Computed values

crystal  space group  system  theory  remark  result  observed
CsSnS$_{3}$  -  (110) surface slab, about 7 Å thick, with Te for the outermost S  WC  -  CBM depth below vacuum 3.37 eV  -
Sc$_{4}$Co$_{2}$Au  -  (0001) surface slab, about 14 Å thick (on the ordered crystal's own axes), with Zr for the outermost Sc  DFT-PBEsol  -  workfunction 2.82 eV  -
MnCo$_{2}$Ge  P4/mmm  -  DFT-PBEsol  -  ΔH$_{f}$ -0.21 eV per atom  MnCo2Ge (Fm-3m): formation enthalpy = -127 kJ/mol (give or take 0.031, at 298 K, by direct synthesis calorimetry)
(001)-oriented Sc$_{2}$TaNbGe$_{2}$ surface  P$\bar{4}$m2  7.4 Å film  DFT (LDA)  doubtful  density of states within about 0.2 eV of the Fermi energy 1.068 states/eV per atom  -
Ta2NbC3  P-3m1  neutral C vacancy (site 3 of 3), 48-atom cell  DFT (r2SCAN)  -  average outward relaxation of the first-neighbor shell around the defect 0.050 Å; largest displacement magnitude among host-lattice atoms 0.052 Å  -
V2PdCu  P4/mmm  Ag substituting for Cu, 1 in 8  r²SCAN+SOC  -  density of states within about 0.4 eV of the Fermi energy 0.958 states/eV per atom  -
(110)-oriented CoPS surface  Pmn2$_{1}$  13.3 Å film  DFT (r2SCAN)  -  IP 5.09 eV  -
CdZnSe$_{2}$  I$\bar{4}$2d  neutral Zn-on-Cd antisite (Zn$_{\mathrm{Cd}}$), 32-atom cell  hybrid DFT (HSE06)  -  average outward relaxation of the first-neighbor shell around the defect -0.137 Å; largest displacement magnitude among host-lattice atoms 0.139 Å  -
CsCaMnCl$_{6}$  C2  neutral Cs self-interstitial (Cs$_{\mathrm{i}}$), 27-atom cell, from the pure elements  AM05  doubtful: it includes the strain energy of another functional's geometry  defect formation energy -3.03 eV  -
V$_{6}$IrGa  Pm$\bar{3}$  neutral vacancy on the Ga sublattice (v$_{\mathrm{Ga}}$), 32-atom cell  PBEsol+DMFT  -  largest long-lived d-shell local moment in the paramagnetic state 0.250 μ_B; maximum equal-time d-shell moment 1.911 μ_B  -
YScInN3  P4/nmm  (100) surface, 8.3 Å film  PET-OMAD-S+D3(BJ) (machine-learned potential)  -  surface energy γ 2.71 J/m2  -
Ti$_{2}$Nb$_{3}$Ru$_{5}$  C2/m  -  SevenNet-l3i5 (machine-learned potential)  -  lowest Γ-point phonon frequency excluding acoustic modes (imaginary reported as negative) -44.71 1/cm  -
(010)-oriented TiTaMo$_{3}$ surface  Fmm2  9.1 Å film  PET-MAD-S 1.6 (machine-learned potential)  -  surface energy γ 2.64 J/m2  -
rhombohedral ordered Sb2S0.5Se0.5Te2  R3m, rhombohedral  point defect O_{S}, 1 in 4  r²SCAN+D3(BJ)  -  lattice constant a 4.207 Å; c 59.39 Å; avg. dopant–NN distance (6 neighbors) 2.747 Å; atomic volume change ΔΩ/Ω$_{0}$ 0.739 %  -
Ca3Pd2Au  P4/mmm  (110) surface, 7.4 Å film  r²SCAN+SOC  -  workfunction 3.15 eV  -
Hf$_{4}$ZrSe$_{8}$Te$_{2}$  Cm  nanosheet, 1 layer  r²SCAN+D3(BJ)  -  calculated minimum direct energy gap 0.230 eV  -